First-principles data

crystal & symmetry & system & method & remark & result & measured \\
\hline
Fe-Ni-Hg compound Fe$_3$Ni$_4$Hg & #47 & - & WC & - & net magnetization 1.28 μ_B/atom & - \\
CoFe & Cmmm & - & rSCAN & - & mean density of states in a window of roughly ±0.2 eV centred on E$_F$ 0.517 states/eV per atom; Fermi velocity averaged over the Fermi surface 5.393 10⁵ m/s; spin polarization near E$_F$ -49.12 %; largest local magnetic moment (spin contribution) 2.801 Bohr magnetons; energy relative to the Pmm2 phase -0.95 meV/atom & Fe0.5Co0.5 (alloy): ordered moment = 2.9 μB (for Fe, neutron diffraction) \\
hafnium zirconium nitride Hf$_3$ZrN$_2$ & #38 & +0.75% biaxial strain in the (100) plane & SevenNet-l3i5 (machine-learned potential) & - & cell volume per atom 15.9 Å³/atom & - \\
Sr$_2$GdTaO$_6$ (strontium gadolinium tantalate) & #14 & - & PBE+U & - & net magnetization 0.70 μ_B/atom & - \\
CoAg & P4/nmm & - & EAM (force field) & - & C$_{44}$ 69.66 GPa; Poisson's ratio (Voigt–Reuss–Hill average) 0.347; v$_L$ (polycrystal) 4.495 km s⁻¹; polycrystalline transverse sound velocity 2.173 km s⁻¹; θ$_D$^el 300.2 K & - \\
MgScSe2I & I-4m2 & - & PET-OMAD-S (machine-learned potential) & - & arithmetic mean of the Voigt and Reuss shear moduli 14.32 GPa; VRH-averaged elastic modulus E 38.61 GPa; C$_{11}$ 50.60 GPa; C$_{12}$ 27.65 GPa; C$_{13}$ 40.30 GPa; C$_{33}$ 92.85 GPa & - \\
lutetium europium rhodium silicide LuEu$_2$Rh$_3$Si$_8$ & #71 & - & PBE+U & - & largest local magnetic moment (spin contribution) 6.670 Bohr magnetons & - \\
MgI2O6 & P21 & +6.75% shear strain between [010] and [001] & GGA-PBE & doubtful & m$_h$* (harmonic average over directions) 3.986 m_e & - \\
InTe & R3m & - & HSE06@PBE & - & computed band gap E$_g$ 0.66 eV & InTe (I4/mcm): band gap = 0.22 eV (polycrystal, optical absorption) \\
Sc2RuAlO6 & C2/m & at 12 GPa & PET-OMat-S (machine-learned potential) & - & cell volume per atom 10.6 Å³/atom & - \\
potassium tantalum vanadium oxide K$_2$TaVO$_6$ & #225 & - & GGA-PBEsol & - & bulk modulus B 195 GPa & - \\
scandium nickel carbide Sc$_3$NiC$_4$ & #71 & - & PW91 & - & computed band gap E$_g$ 0.00 eV & band gap = 0 eV (a metal, no gap) \\
double perovskite Cs2NaScCl6 & Fm-3m & - & vdW-DF2 & - & computed lowest direct bandgap 3.614 eV & - \\
Ta-Ir-Co-Al compound Ta$_3$Ir$_2$Co$_6$Al & #8 & at 12 GPa & r²SCAN & - & mean density of states in a window of roughly ±0.4 eV centred on E$_F$ 1.000 states/eV per atom & - \\
LiTaO$_3$ (lithium tantalate) & #62 & - & GLLB-SC & - & computed lowest direct bandgap 5.205 eV & LiTaO3 (R3c): smallest direct gap = 4.9 eV (298 K) \\
Pb4SnSe5 & I4/mmm & - & GGA-PBEsol & - & a 4.293 Å; c lattice constant 30.36 Å; density ρ 7.968 g/cm3; avg. NN distance r$_{NN}$ 3.015 Å; shortest Pb nearest-neighbour distance 3.028 Å; longest Pb bond length in the first coordination shell 3.082 Å & - \\
SC16 GaAs & Pa-3 & - & LDA & doubtful & density ρ 5.874 g/cm3 & GaAs (zincblende, F-43m): density = 5.32 g/cm³ (300 K) \\
cobalt zinc oxide CoZnO$_2$ & #156 & P3m1 order with 50% unlike pairs & PBE+U & - & largest local magnetic moment (spin contribution) 2.758 Bohr magnetons & - \\
silver lead oxide Ag$_5$Pb$_2$O$_6$ & #162 & - & LDA & - & ΔE$_f$ -0.67 eV atom⁻¹ & - \\
Ge3Si2C & Imm2 & +3% uniaxial strain along [001], other dimensions held & LDA & - & mean density of states in a window of roughly ±0.2 eV centred on E$_F$ 0.073 states/eV per atom; applied uniaxial stress (σ > 0 for tension) 4.977 GPa & - \\
Ti-Ir-Co compound Ti$_4$Ir$_7$Co & #12 & on the lattice of Sc4Ir7Co & BLYP & - & mean density of states in a window of roughly ±0.4 eV centred on E$_F$ 1.325 states/eV per atom & - \\
In2GaAl2P5 & Cm & -3% biaxial strain in the (010) plane & GGA-PBE & - & E$_{strained}$ − E$_{unstrained}$ 19.66 meV/atom; ⟨σ$_∥$⟩ (tension positive) -4.614 GPa & - \\
CuPt-ordered InGaAs$_2$ & #160 & +3.6% biaxial strain in the (0001) plane & GGA-PBEsol & - & a 4.311 Å; c lattice constant 20.04 Å; density ρ 5.167 g/cm3; avg. NN distance r$_{NN}$ 2.538 Å; shortest In nearest-neighbour distance 2.637 Å; longest In bond length in the first coordination shell 2.637 Å & - \\
Pt-Cu-In compound PtCuIn & #216 & - & r²SCAN & without LO-TO splitting & highest-frequency Γ mode without LO–TO splitting 212 cm-1 & - \\
CdZn3O4 & Cm & - & PBE+D3 & - & average electron effective mass 0.09 m_e & - \\
GeSi$_2$ & #15 & -3.6% biaxial strain in the (001) plane & mBJ & - & average electron effective mass 0.29 m_e & - \\
Ti-Sn compound Ti$_2$Sn & #194 & -0.5% biaxial strain in the (0001) plane & GGA-PBEsol & - & cell volume per atom 17.5 Å³/atom & unstrained Ti2Sn (P63/mmc): volume = 17.81 Å³/atom (diffraction) \\
GaAlAsSb & #25 & -3% biaxial strain in the (001) plane & GGA-PBE & - & cell volume per atom 25.9 Å³/atom & - \\
Cs2SnGeI6 & P4/m & - & SevenNet-l3i5 (machine-learned potential) & - & ΔE$_f$ -1.00 eV atom⁻¹ & - \\
barium tin zirconium oxide BaSnZr$_2$O$_6$ & #38 & - & MACE-MPA-0 (machine-learned potential) & without LO-TO splitting & highest-frequency Γ mode without LO–TO splitting 693 cm-1 & - \\
Fe-Co-Pd compound FeCoPd$_2$ & #225 & - & MACE-MPA-0 (machine-learned potential) & - & cell volume per atom 14.1 Å³/atom & - \\
Ta-W compound TaW$_2$ & #69 & +1% uniaxial strain along [100] & GGA-PBEsol & - & a 3.216 Å; unit cell dimension b 4.518 Å; c lattice constant 13.47 Å; density ρ 18.62 g/cm3; avg. NN distance r$_{NN}$ 2.733 Å; shortest Ta nearest-neighbour distance 2.773 Å & - \\